HSE06 predicts that wurtzite-derived Zn2SbN3 [Cmc21] has a calculated band gap of 1.5 eV. Experimentally, Zn2SbN3 (alloy, P63mc) has a band gap of 1.55 eV (film, 4.25 K, near-band-edge photoluminescence).

r2SCAN+rVV10 gives Na4P2Se6 [P1] a density of 3.43 g/cm³ and a cohesive energy of 3.16 eV/atom.

r2SCAN gives Ti6O7N3 [Cm] a bulk modulus of 205 GPa.

r2SCAN+rVV10 gives CsLa3SnTe3 [Pm-3m] a density of 5.79 g/cm³, a cohesive energy of 4.47 eV/atom and a states at Fermi level of 0.049 per eV per atom.